{"compound": "monoclinic Ni2AuAg", "space_group": "P2/m, monoclinic", "method": "revPBE", "enthalpy of formation [eV per atom]": 0.24}
{"compound": "hexagonal GaCrP", "space_group": "P-62m, hexagonal", "method": "PBE", "remark": "doubtful: it includes the strain energy of another functional's geometry", "enthalpy of formation [eV per atom]": 0.02}
{"compound": "Gd2Co2AlAs", "space_group": "P4mm", "method": "PET-OMat-S (machine-learned potential)", "elastic tensor component C44 [GPa]": 32.87}
{"compound": "hexagonal Gd2RuGa3", "space_group": "P63/mmc, hexagonal", "method": "PBE+U", "computed gap between occupied and unoccupied bands at the sampled k-points (may overestimate the band gap, reported as 0 below 0.1 eV) [eV]": 0.00}
{"compound": "InAlSe2", "space_group": "Cm", "system": "+2% uniaxial strain along [100], other dimensions held", "method": "PBE+D3(BJ)", "harmonic average of the effective mass of holes over crystal directions [mₑ]": 0.337, "total energy per atom referenced to zero strain [meV per atom]": 3.491, "uniaxial stress (tension positive) [GPa]": 2.323}
{"compound": "trigonal SnReSe4", "space_group": "P3m1, trigonal", "system": "lattice fixed to that of SnReS4", "method": "PBE", "magnetization M [Bohr magnetons per atom]": 0.14}
{"compound": "Cr3CoAs4", "space_group": "P2/m", "method": "PET-OMat-S (machine-learned potential)", "enthalpy of formation [eV per atom]": -0.15}
{"compound": "MgZn3Cd2O6", "space_group": "Cm", "system": "+2% biaxial strain in the (100) plane, other dimensions held", "method": "PBE", "harmonic average of the effective mass of holes over crystal directions [mₑ]": 0.389, "mean in-plane normal stress in the tension-positive convention [GPa]": 4.459}
{"compound": "rhombohedral NaCuBr2", "space_group": "R-3m, rhombohedral", "method": "r²SCAN+rVV10", "electron effective mass m* [mₑ]": 0.27}
{"compound": "monoclinic Fe7Co", "space_group": "C2/m, monoclinic", "method": "PBE", "magnetization M [Bohr magnetons per atom]": 2.30}
{"compound": "cubic Cd2C", "space_group": "Fm-3m, cubic", "method": "r²SCAN", "volume [Å³/atom]": 16.6}
{"compound": "monoclinic PtP2", "space_group": "C2/c, monoclinic", "method": "PBEsol", "volume [Å³/atom]": 16.5, "observed": "PtP2 (Pa-3): volume = 15.40 Å³/atom (diffraction)"}
{"compound": "tetragonal PrNi2Si2", "space_group": "I4/mmm, tetragonal", "method": "RPBE+U", "remark": "doubtful: the cell isn't fully relaxed", "average DOS within approximately ±0.2 eV of the Fermi level [states/eV per atom]": 1.406, "degree of spin polarisation around E_F [%]": 45.09, "largest atomic spin magnetic moment [Bohr magnetons]": 1.920}
{"compound": "orthorhombic HfTiZr2O8", "space_group": "C222, orthorhombic", "method": "PBEsol", "remark": "doubtful: it includes the strain energy of another functional's geometry", "enthalpy of formation [eV per atom]": -3.39}
{"compound": "orthorhombic ordered Mg0.5Zn0.5F2", "space_group": "Cmmm, orthorhombic", "method": "HSE06@PBE", "computed minimum direct band gap [eV]": 7.787}
{"compound": "trigonal GaAl2Bi3", "space_group": "P3m1, trigonal", "method": "LDA (VWN)", "remark": "doubtful", "average DOS within approximately ±0.2 eV of the Fermi level [states/eV per atom]": 0.034}
{"compound": "MoS2", "system": "2D slab, uniaxial strain of -1.6% in the sheet plane, transverse to the shortest primitive vector", "method": "LDA", "IP [eV]": 6.06}
{"compound": "HfW2S3Se3", "system": "sheet", "method": "PBEsol", "remark": "doubtful", "IP [eV]": 5.66}
{"compound": "hexagonal CdSe", "space_group": "P63/mmc, hexagonal", "method": "PBE", "theoretical density [g/cm³]": 6.637, "mean NN distance [Å]": 2.882, "cell length a [Å]": 4.063, "lattice constant c [Å]": 6.697, "mean Cd-site bond distance (CN = 6) [Å]": 2.882, "observed": "CdSe (cadmoselite, P63mc): density = 5.6738 g/cm³ (X-ray density)"}
{"compound": "hexagonal BP", "space_group": "P63/mmc, hexagonal", "method": "PBE", "remark": "doubtful: it includes the strain energy of another functional's geometry", "energy relative to wurtzite [meV per atom]": 1183}
{"compound": "rhombohedral PdCo3", "space_group": "R-3m, rhombohedral", "system": "-2.25% (0001) biaxial strain, out-of-plane dimension fixed", "method": "PBEsol", "average DOS within approximately ±0.2 eV of the Fermi level [states/eV per atom]": 1.097, "average Fermi velocity [10⁵ m/s]": 3.003, "degree of spin polarisation around E_F [%]": -69.75, "largest atomic spin magnetic moment [Bohr magnetons]": 1.728}
{"compound": "ZrCl2", "system": "2D slab", "method": "PBEsol", "IP [eV]": 4.49}
{"compound": "triclinic BPO4", "space_group": "P1, triclinic", "system": "under biaxial strain of -2% in the (001) plane", "method": "PET-MAD-S 1.6 (machine-learned potential)", "total energy per atom referenced to zero strain [meV per atom]": 4.292, "mean in-plane normal stress in the tension-positive convention [GPa]": -3.574}
{"compound": "trigonal NiCu", "space_group": "P-3m1, trigonal", "method": "PBEsol", "average DOS within approximately ±0.2 eV of the Fermi level [states/eV per atom]": 1.127, "average Fermi velocity [10⁵ m/s]": 2.613, "degree of spin polarisation around E_F [%]": -61.80, "largest atomic spin magnetic moment [Bohr magnetons]": 0.420, "unscreened plasma energy averaged over polarisation directions [eV]": 5.462, "unscreened plasma energy in the basal plane [eV]": 5.774}